{"formula": "Ru2V2CN3", "sg": "Cmmm, no. 65", "xc": "PBEsol", "density of states within about 0.2 eV of the Fermi level [states/eV per atom]": 0.847}
{"formula": "MoN", "sg": "P63/mmc", "xc": "PBEsol", "density of states within about 0.2 eV of the Fermi level [states/eV per atom]": 0.376, "shear modulus (Hill average) [GPa]": 227.6, "Young's modulus (Hill average) [GPa]": 569.8, "elastic constant C11 [GPa]": 640.3, "elastic constant C12 [GPa]": 233.3, "elastic constant C13 [GPa]": 227.1, "measured": "MoN (P63mc): shear modulus 190 GPa (ultrasonic sound velocities)"}
{"formula": "Nb3Ta7", "sg": "C2/m", "xc": "r2SCAN", "density of states within about 0.2 eV of the Fermi level [states/eV per atom]": 1.346}
{"formula": "AlB2", "sg": "P6/mmm, no. 191", "xc": "vdW-DF3-opt2", "density of states within about 0.2 eV of the Fermi level [states/eV per atom]": 0.126}
{"formula": "Ir2Co5", "sg": "R-3m, no. 166", "xc": "r2SCAN", "density of states within about 0.2 eV of the Fermi level [states/eV per atom]": 0.960, "spin polarisation near the Fermi level [%]": -61.98, "largest spin moment on one atom [μB]": 1.974}
{"formula": "CuTi2Sb3", "sg": "P-4m2, no. 115", "case": "on the lattice of CuTa2Sb3", "xc": "r2SCAN+SOC", "density of states within about 0.2 eV of the Fermi level [states/eV per atom]": 0.739}
{"formula": "WMoRuCu", "sg": "Pmm2, no. 25", "case": "at 2.5 GPa", "xc": "LDA", "density of states within about 0.2 eV of the Fermi level [states/eV per atom]": 0.745, "mean Fermi velocity [10⁵ m/s]": 3.976}
{"formula": "NdPt2SiGe", "sg": "I4mm, no. 107", "case": "+1.2% shear strain between [001] and [100]", "xc": "PBEsol", "remark": "doubtful: the average over energy may be far from the value at the Fermi level itself, and can even change the other way", "density of states within about 0.2 eV of the Fermi level [states/eV per atom]": 1.569}